First-principles data

GeSi (Pmm2, orthorhombic), (001) in-plane biaxial strain of +3%, no out-of-plane cell relaxation / r2SCAN / calculated min. direct gap: 0.689 eV
CrMoO6 (Amm2, orthorhombic) / LAK / calculated bandgap: 1.79 eV
AlP (R-3m) / PBEsol / average DOS within approximately ±0.2 eV of the Fermi level: 0.432 states/eV per atom / ⟨vF⟩: 14.27 10⁵ m/s
CdTe (P6222, hexagonal) / PBE0@PBE / calculated bandgap: 1.49 eV [measured: CdTe (F-43m): band gap = 1.56 eV (0 K)]
CuPt-ordered As2GaIn (R3m, rhombohedral), +3.6% isotropic strain within the (0001) plane / r2SCAN / calculated min. direct gap: 0.325 eV [measured: unstrained Ga0.5In0.5As (alloy, F-43m): band gap = 0.75 eV]
double perovskite Ba2NbO6Y, -1.5% isotropic strain within the (110) plane / HSE06@PBE / calculated bandgap: 4.79 eV [measured: unstrained Ba2NbO6Y (Fm-3m): band gap = 3.8 eV (powder, diffuse reflectance)]
Cl6CrMnTl2 (P4/mmm, tetragonal) / RPBE (remark: doubtful: it includes the strain energy of another functional's geometry) / formation energy from the elements: -1.02 eV per atom
N6Nb3TaV2 (P3m1, trigonal), +1.5% isotropic strain within the (0001) plane / PBE / average DOS within approximately ±0.4 eV of the Fermi level: 0.201 states/eV per atom / E_strain: 9.836 meV atom⁻¹ / average of the two in-plane principal stresses (tension taken as positive): 10.20 GPa
Hf2MgO5 (Cmcm, orthorhombic) / SevenNet-0 (machine-learned potential) (remark: without LO-TO splitting) / highest phonon wavenumber at q = 0 (without LO–TO splitting): 689 cm⁻¹
Cu4GaIn3O8 (P2/m, monoclinic), under uniaxial strain of +1% in the [100] direction / LDA / calculated bandgap: 0.24 eV
Be2ZnCd3SSe5 (P3m1) / PBE / formation energy from the elements: -0.60 eV per atom
Al3Ga3In2N8 (Pm, monoclinic), -2% isotropic strain within the (001) plane / r2SCAN / direction-averaged hole mass mh (harmonic mean): 0.668 mₑ / E_strain: 12.40 meV atom⁻¹ / average of the two in-plane principal stresses (tension taken as positive): -8.303 GPa
TiNbCo4Al2 (Pmm2), +1% uniaxial strain along [001] / PET-OMat-S (machine-learned potential) / average volume per atom: 13.0 Å³/atom
CoNiI4 (C2/m), +2% biaxial strain in the (100) plane / vdW-DF-C09 / average DOS within approximately ±0.2 eV of the Fermi level: 0.876 states/eV per atom / near-EF spin polarization: 31.70 % / maximum local spin moment: 1.154 μB
Cd3PbSe4 (Cm, monoclinic) / HSE06@PBE / calculated min. direct gap: 2.263 eV
C3GePb4 (Amm2, orthorhombic), -1% isotropic strain within the (010) plane / BLYP / average DOS within approximately ±0.2 eV of the Fermi level: 0.265 states/eV per atom / E_strain: 1.539 meV atom⁻¹ / average of the two in-plane principal stresses (tension taken as positive): -0.998 GPa